Calculated properties

Calculations on AgCrO5Ta in No. 15 with PBE+U yield a unit-cell parameter a of 7.369 Å, a lattice parameter b of 8.972 Å, a cell length c of 7.619 Å and a β (conventional cell) of 116.0 deg.

With GGA-PBE, we obtain for Mn3Ni3Sn2 in No. 6 a unit-cell parameter a of 5.432 Å, a lattice parameter b of 4.363 Å, a cell length c of 5.474 Å, a mass per unit volume of 8.454 g/cm3, a mean nearest-neighbour (NN) spacing of 2.555 Å and a β (conventional cell) of 118.9 deg.

Calculations on GdFe2SiC in Cmcm with PBE+U yield a unit-cell parameter a of 3.807 Å, a lattice parameter b of 10.44 Å and a cell length c of 6.754 Å.

With GGA-PBEsol, we obtain for LiLaCdAs2 in Pmmm (at 5 GPa) a unit-cell parameter a of 3.952 Å, a lattice parameter b of 4.108 Å, a cell length c of 6.070 Å, a mass per unit volume of 6.876 g/cm3, a mean nearest-neighbour (NN) spacing of 2.719 Å and an As-site bond length averaged over the 5 nearest neighbours of 2.650 Å.

With GGA-PBE, we obtain for Fe4O3S3 in No. 155 (5 GPa) (remark: not the ground state) a unit-cell parameter a of 5.142 Å, a cell length c of 14.58 Å, a mass per unit volume of 5.486 g/cm3, a mean nearest-neighbour (NN) spacing of 2.028 Å, a shortest bond length from O to its first coordination sphere of 1.964 Å and a maximum first-shell O–neighbour separation r_max of 2.052 Å.

With GGA-PBE, we obtain for CdO4Zn3 in No. 38 (ε_biax = -1% in the (001) plane) a unit-cell parameter a of 3.313 Å, a lattice parameter b of 6.681 Å, a cell length c of 9.698 Å, a mass per unit volume of 5.764 g/cm3, a mean nearest-neighbour (NN) spacing of 2.023 Å and a shortest bond length from Zn to its first coordination sphere of 1.970 Å.

With GGA-PBE, we obtain for MgO6Sn5 in No. 8 (uniaxially strained by +0.8% along [010]) a unit-cell parameter a of 11.40 Å, a lattice parameter b of 5.525 Å, a cell length c of 7.402 Å, a mass per unit volume of 5.232 g/cm3, a mean nearest-neighbour (NN) spacing of 2.144 Å and a shortest bond length from Sn to its first coordination sphere of 2.234 Å.

Calculations on Nb2WVO8 in C2/m (-0.8% biaxial strain in the (100) plane) with GGA-PBE (remark: not the ground state) yield a unit-cell parameter a of 9.806 Å, a lattice parameter b of 5.809 Å, a cell length c of 4.802 Å, a mass per unit volume of 6.661 g/cm3, a mean nearest-neighbour (NN) spacing of 1.987 Å and a shortest bond length from O to its first coordination sphere of 1.967 Å.

Calculations on CoNiPt2 in No. 47 (ε_biax = -3% in the (001) plane) with GGA-PBEsol yield a unit-cell parameter a of 2.587 Å, a lattice parameter b of 3.508 Å, a cell length c of 5.481 Å, a mass per unit volume of 16.95 g/cm3, a mean nearest-neighbour (NN) spacing of 2.573 Å and a shortest bond length from Ni to its first coordination sphere of 2.577 Å.

With GGA-PBE, we obtain for CdMg2O5Zn2 in No. 160 (uniaxially strained by +1% along [11-20]) a unit-cell parameter a of 3.319 Å, a cell length c of 41.18 Å, a mass per unit volume of 4.680 g/cm3, a mean nearest-neighbour (NN) spacing of 2.009 Å, a shortest bond length from Cd to its first coordination sphere of 2.177 Å and a maximum first-shell Cd–neighbour separation r_max of 2.235 Å.

Calculations on Cu2GaAlO4 in P-3m1 (-1% uniaxial strain along [11-20]) with GGA-PBEsol yield a unit-cell parameter a of 2.910 Å, a cell length c of 11.38 Å, a mass per unit volume of 5.761 g/cm3, a mean nearest-neighbour (NN) spacing of 1.873 Å, a shortest bond length from O to its first coordination sphere of 1.848 Å and a maximum first-shell O–neighbour separation r_max of 1.978 Å.

Calculations on Al7LaMn5 in No. 5 with GGA-PBE yield a unit-cell parameter a of 10.22 Å, a lattice parameter b of 8.917 Å, a cell length c of 5.086 Å and a β (conventional cell) of 119.7 deg.

With rev-vdW-DF2, we obtain for Ge3SnTe4 in No. 6 (ε_biax = -1% in the (001) plane) a unit-cell parameter a of 4.530 Å, a lattice parameter b of 4.223 Å, a cell length c of 11.94 Å, a mass per unit volume of 6.159 g/cm3, a mean nearest-neighbour (NN) spacing of 2.815 Å and a shortest bond length from Sn to its first coordination sphere of 2.993 Å.

Calculations on an ultrathin sheet of SSeTi with GGA-PBEsol yield a unit-cell parameter a of 3.408 Å, a mean nearest-neighbour (NN) spacing of 2.443 Å, a vertical distance between the top and bottom atoms of 2.979 Å, a shortest bond length from S to its first coordination sphere of 2.387 Å and a maximum first-shell S–neighbour separation r_max of 2.387 Å.

With GGA-PBE, we obtain for BaSrHfTiO6 in Pmmm a unit-cell parameter a of 4.109 Å, a lattice parameter b of 5.764 Å, a cell length c of 5.767 Å, a mass per unit volume of 6.654 g/cm3, a mean nearest-neighbour (NN) spacing of 2.183 Å and a shortest bond length from Hf to its first coordination sphere of 2.055 Å.

Calculations on HfPtS4 in No. 10 (ε_biax = +1.5% in the (100) plane) with PBE+D3(BJ) yield a unit-cell parameter a of 5.547 Å, a lattice parameter b of 3.650 Å, a cell length c of 5.971 Å, a mass per unit volume of 6.898 g/cm3, a mean nearest-neighbour (NN) spacing of 2.452 Å and a shortest bond length from Pt to its first coordination sphere of 2.427 Å.

Calculations on AlAu2GaS4 in No. 82 (6 GPa) with GGA-PBE yield a unit-cell parameter a of 5.550 Å, a cell length c of 10.41 Å, a mass per unit volume of 6.409 g/cm3, a mean nearest-neighbour (NN) spacing of 2.299 Å, a shortest bond length from S to its first coordination sphere of 2.240 Å and a maximum first-shell S–neighbour separation r_max of 2.463 Å.

Calculations on Y2InN3 in P-3m1 with GGA-PBEsol yield a unit-cell parameter a of 3.417 Å, a cell length c of 8.116 Å, a mass per unit volume of 6.770 g/cm3, a mean nearest-neighbour (NN) spacing of 2.384 Å, a shortest bond length from In to its first coordination sphere of 2.375 Å and a maximum first-shell In–neighbour separation r_max of 2.375 Å.

With GGA-PBEsol, we obtain for Ge2Si2TiZr in No. 5 a unit-cell parameter a of 5.011 Å, a lattice parameter b of 8.574 Å, a cell length c of 5.082 Å, a mass per unit volume of 5.950 g/cm3, a mean nearest-neighbour (NN) spacing of 2.628 Å and a β (conventional cell) of 119.5 deg.

With GGA-PBEsol, we obtain for WTi3Si4 in Pm (+1% uniaxial strain along [100]) a unit-cell parameter a of 4.972 Å, a lattice parameter b of 3.645 Å, a cell length c of 6.327 Å, a mass per unit volume of 6.370 g/cm3, a mean nearest-neighbour (NN) spacing of 2.463 Å and a shortest bond length from Si to its first coordination sphere of 2.389 Å.

With GGA-PBEsol, we obtain for Na3AgS2 in Ibam (+0.5% biaxial strain in the (001) plane) a unit-cell parameter a of 6.388 Å, a lattice parameter b of 12.50 Å, a cell length c of 6.871 Å, a mass per unit volume of 2.917 g/cm3, a mean nearest-neighbour (NN) spacing of 2.560 Å and a shortest bond length from S to its first coordination sphere of 2.360 Å. In the lab, Na3AgS2 (Ibam) shows a = 6.38, b = 12.581, c = 6.896 Å (diffraction, on the paper's own axes).

Calculations on B2CoFe in No. 31 (ε_biax = +1.5% in the (001) plane) with GGA-PBE yield a unit-cell parameter a of 3.036 Å, a lattice parameter b of 5.396 Å, a cell length c of 3.913 Å, a mass per unit volume of 7.067 g/cm3, a mean nearest-neighbour (NN) spacing of 1.962 Å and a shortest bond length from B to its first coordination sphere of 1.823 Å.

With GGA-PBEsol, we obtain for C5GeSi4 in No. 119 (uniaxially strained by -1.2% along [110]) a unit-cell parameter a of 3.097 Å, a cell length c of 22.05 Å, a mass per unit volume of 3.848 g/cm3, a mean nearest-neighbour (NN) spacing of 1.894 Å, a shortest bond length from Si to its first coordination sphere of 1.882 Å and a maximum first-shell Si–neighbour separation r_max of 1.891 Å.

With GGA-PBEsol, we obtain for Ga2SeTe in No. 166 a unit-cell parameter a of 3.968 Å, a cell length c of 19.53 Å, a mass per unit volume of 6.473 g/cm3, a mean nearest-neighbour (NN) spacing of 2.782 Å, a shortest bond length from Te to its first coordination sphere of 2.870 Å and a maximum first-shell Te–neighbour separation r_max of 2.870 Å.